crystal & symmetry & system & functional & remark & result & experiment \\
\hline
BaSrMo$_{2}$O$_{8}$ & Pm, #6 & under biaxial strain of -0.8% in the (100) plane & DSH & - & theoretical smallest direct gap 7.654 eV & BaSrMo2O8 (alloy, I41/a): band gap 4.71 eV (nanostructure, UV-visible absorption) \\
LiCdSb & F-43m, #216 & - & r²SCAN+D3(BJ) & - & volume per atom 24.3 A^3/atom & - \\
antiperovskite Sr$_{3}$PbO & - & - & PET-OMAD-S (machine-learned potential) & without LO-TO splitting & ω$_{max}$(Γ) 242 cm^-1 & - \\
Cs$_{2}$La$_{2}$ZnCdS$_{6}$ & Amm2, #38 & - & PBEsol & - & theoretical smallest direct gap 2.604 eV & - \\
Ag$_{4}$ICl$_{3}$ & Pm-3m, #221 & - & LDA & doubtful: the cell and its end members may not have kept one structure & enthalpy of mixing ΔH$_{mix}$ from the Fm-3m end members AgCl and AgI 25.34 meV/atom & - \\
KYIn$_{2}$I$_{3}$Cl$_{3}$ & P1, #1 & - & r2SCAN & - & formation enthalpy -1.62 eV/atom & - \\
Mn$_{8}$SeTe$_{7}$ & P3m1, #156 & - & r²SCAN+rVV10 & not the ground state & magnetization M 2.50 μ_B/atom & - \\
LiMgSeI & R3m, #160 & - & evGW0@r²SCAN & - & theoretical smallest direct gap 5.226 eV & - \\
Rb$_{2}$SnCl$_{2}$Br$_{4}$ & C2/m, #12 & - & r2SCAN & - & relative permittivity ε$_{r}$ (electronic contribution, averaged over directions) 3.028; direction-averaged n(0) 1.740 & - \\
tetragonal CuLi2RbS2 & #139 & - & DD-r²SCANH & - & theoretical E$_{gap}$ 4.87 eV & - \\
Ti$_{2}$PtPdCu$_{2}$Al$_{2}$ & P-4m2, #115 & - & SevenNet-0 (machine-learned potential) & doubtful: it relaxed to a cell whose proportions differ from the given one's by over 8% & lowest zone-center optical phonon frequency (negative if imaginary) 31.27 cm^-1 & - \\
MoS3 & Imma & - & HSE06 & - & volume per atom 19.0 A^3/atom & - \\
CuZrP2 & P4/nmm & - & vdW-DF-cx & doubtful: the average over energy may be far from the value at the Fermi level itself, and can even change the other way & average DOS within approximately ±0.2 eV of the Fermi level 0.333 states/eV per atom & - \\
Ag$_{2}$BC$_{2}$ & I4/mmm, #139 & - & HSE06 & - & average DOS within approximately ±0.2 eV of the Fermi level 0.300 states/eV per atom; G$_{H}$ 20.65 GPa; isotropic Young's modulus in the Voigt–Reuss–Hill (VRH) scheme 55.35 GPa; elastic stiffness c11 180.2 GPa; elastic stiffness c12 122.2 GPa; elastic stiffness c13 17.97 GPa & - \\
Ta$_{2}$Zr$_{2}$VN$_{5}$ & P-6m2, #187 & - & LDA & doubtful: it includes the strain energy of another functional's geometry & formation enthalpy -1.56 eV/atom & - \\
Ba$_{2}$Mn$_{3}$As$_{2}$O$_{2}$ & I-4m2, #119 & - & r2SCAN & - & lowest zone-center optical phonon frequency (negative if imaginary) 72.71 cm^-1 & - \\
Ni$_{2}$Ga$_{2}$Sn & P-3m1, #164 & under biaxial strain of -1.5% in the (0001) plane & r²SCAN+SOC & - & average DOS within approximately ±0.2 eV of the Fermi level 0.237 states/eV per atom; mean in-plane stress σ$_{∥}$ (positive = tensile) -3.420 GPa & - \\
TiRhP & F-43m, #216 & - & WC & - & directionally averaged hole effective mass (harmonic mean) 0.603 mₑ & - \\
BiSb$_{3}$Nb$_{4}$O$_{16}$ & P1, #1 & - & PBEsol & doubtful: the cell isn't fully relaxed; without LO-TO splitting & ω$_{max}$(Γ) 871 cm^-1 & - \\
Ir4Mg4AlB & C2/m & - & PBEsol & - & volume per atom 15.6 A^3/atom & - \\
CaPdRhGe2 & I-4m2 & - & PBEsol & - & lowest zone-center optical phonon frequency (negative if imaginary) 124.3 cm^-1; e-ph resistivity at room temperature (I ∥ ab) 27.25 μΩ·cm; c-axis resistivity due to electron-phonon scattering at room temperature 20.71 μΩ·cm; electron-phonon coupling strength λ 0.355; electronic mean free path at room temperature 6.429 nm & - \\
Ca$_{2}$Se$_{3}$ & I4$_{1}$md, #109 & - & r2SCAN & - & volume per atom 24.9 A^3/atom & - \\
BaCaOSe & P63mc & - & HSE06 & - & formation enthalpy -2.39 eV/atom & - \\
Al$_{3}$As$_{2}$Sb & I-4m2, #119 & pressure: 4 GPa & HSE06 & - & theoretical smallest direct gap 1.963 eV & - \\
ScInN$_{2}$ & R-3m, #166 & under biaxial strain of +1.6% in the (0001) plane & r2SCAN & - & length of lattice vector a 3.317 Å; unit cell dimension c 15.56 Å; crystal density 6.309 g cm⁻³; avg. NN distance r$_{NN}$ 2.297 Å; minimum first-shell distance around Sc 2.280 Å; longest center-to-vertex distance in the Sc coordination polyhedron 2.280 Å & - \\
Li$_{3}$YAs$_{2}$ & P-3m1, #164 & - & PBEsol & - & lowest zone-center optical phonon frequency (negative if imaginary) 129.0 cm^-1 & - \\
HfZrIr$_{2}$As$_{2}$ & P-4m2, #115 & - & r²SCAN0 & - & theoretical E$_{gap}$ 1.59 eV & - \\
B$_{2}$AsN & P-4m2, #115 & - & GFN1-xTB (tight binding) & - & lowest zone-center optical phonon frequency (negative if imaginary) 310.6 cm^-1 & - \\
NbIr$_{3}$ & Pm-3m, #221 & under biaxial strain of +0.75% in the (001) plane & SevenNet-l3i5 (machine-learned potential) & - & lowest zone-center optical phonon frequency (negative if imaginary) 92.93 cm^-1 & - \\
ZrWNb2 & Fm-3m & on the lattice of ZrWMo2 & r2SCAN & - & electron-phonon coupling strength λ 1.295; electronic mean free path at room temperature 2.569 nm & - \\
Cd2YAsO6 & R3 & - & LDA & - & formation enthalpy -2.12 eV/atom & - \\
double perovskite Ba$_{2}$ScNbO$_{6}$ & Fm-3m, #225 & - & r2SCAN & - & relative permittivity ε$_{r}$ (electronic contribution, averaged over directions) 4.757; direction-averaged n(0) 2.181; birefringence Δn (n$_{e}$ − n$_{o}$) 0.000 & - \\